Simulation summary

At the r2SCAN+rVV10 level, chalcopyrite AgInSe2 in I-42d shows a volume of 27.6 Å³ per atom. As measured, it has a volume of 27.27 Å³/atom (diffraction).
According to r²SCAN, GaAlSiO5 in P-1, No. 2 has a volume of 9.6 Å³ per atom.
At the r²SCAN level, NaAg2 in Fd-3m shows a volume of 20.7 Å³ per atom. In experiments on NaAg2 (Fd-3m), the volume is 20.72 Å³/atom (diffraction).
At the HSE06+D3 level, ordered AlTe0.5Se0.5 in P-3m1, No. 164 shows a volume of 26.8 Å³ per atom.
At the r²SCAN level, Sr2PbHf2O7 in I4/mmm, No. 139 shows a volume of 14.8 Å³ per atom.
According to r2SCAN+rVV10, Y2HgSe4 in P2/c, No. 13 has a volume of 29.4 Å³ per atom.
At the r2SCAN+rVV10 level, AgTe2I in P21/c shows a volume of 33.5 Å³ per atom.
According to r²SCAN, PrYPd2 in Pmmn, No. 59 has a volume of 23.6 Å³ per atom.
At the GGA-PBEsol level, NaTeF5 in Cm, No. 8 shows a volume of 16.0 Å³ per atom. Experiment gives NaTeF5 (Pnma) a volume of 15.44 Å³/atom (diffraction).
At the r2SCAN+rVV10 level, ThS2 in Fm-3m shows a volume of 24.6 Å³ per atom. Experiment gives ThS2 (Pnma) a volume of 22.25 Å³/atom (diffraction).
According to r²SCAN, Li2TiF6 in P42/mnm, No. 136 has a volume of 10.5 Å³ per atom. In experiments on it, the volume is 10.64 Å³/atom (diffraction).
At the r²SCAN level, LiGaSi2N4 in I-4 shows a volume of 9.8 Å³ per atom.
At the r2SCAN+rVV10 level, Ra3BiN in Pm-3m shows a volume of 36.9 Å³ per atom.
According to HSE06+D3, PbCuOBr in P4/nmm, No. 129 has a volume of 20.2 Å³ per atom.
At the r²SCAN level, scheelite-type SrWO4 shows a volume of 14.7 Å³ per atom.
At the r²SCAN level, TiGeSb in P4/nmm, No. 129 shows a volume of 18.8 Å³ per atom. As measured, it has a volume of 18.76 Å³/atom (295 K, diffraction).